Compound  Symmetry  System  Functional  Remark  Calculated energy band gap [eV]  expt.
PtPd2NiSi4  Pm  -0.8% biaxial strain in the (001) plane  PW91  -  0.00  -
GaIn2Sb3S9  -  nanosheet  HSEsol  -  1.53  -
orthorhombic Ti2ZrWSi8  Amm2  -  r2SCAN+SOC  -  0.00  -
Sr2RuO4  Fmmm  -  DFT (PBEsol)  doubtful: it relaxed to a cell whose proportions differ from the given one's by over 8%  0.00  -
monoclinic InSc4B2N7  Cm  -1% biaxial strain in the (001) plane  DFT (PBE)  -  0.75  -
trigonal Ta6C2N  P312  +0.75% biaxial strain in the (0001) plane  DFT (PBE)  -  0.00  -
tetragonal Na2KBN2  I4/mmm  -  PBE+D3  -  1.96  -
orthorhombic ZnSiN2  Pna21  +1% uniaxial strain along [100]  HSE06@PBE  -  4.84  -
monoclinic Mg2GeSiN4  Pc  +1.6% uniaxial strain along [100]  HSE06@PBE  -  4.71  -
orthorhombic ordered HgS0.25Te0.75  Pmm2  -  PBE0  -  0.62  -
cubic AlMn2Ta  Fm-3m  -  DFT (PBEsol)  -  0.00  -
cubic PtBaAs  -  -  DFT (PBEsol)  -  0.00  -
Ba2CuB2O6  R-3m  at 12 GPa  PW91  -  0.00  -
cubic WP  Fm-3m  -  DFT (PBEsol)  -  0.00  WP (Pnma): band gap 0 eV (a metal, no gap)
Sr2ZrTiO6  P4/mmm  -  HSE06 hybrid DFT  -  3.32  -
triclinic Si3GeN4SeO  P1  -0.75% biaxial strain in the (100) plane  r2SCAN meta-GGA  -  4.20  -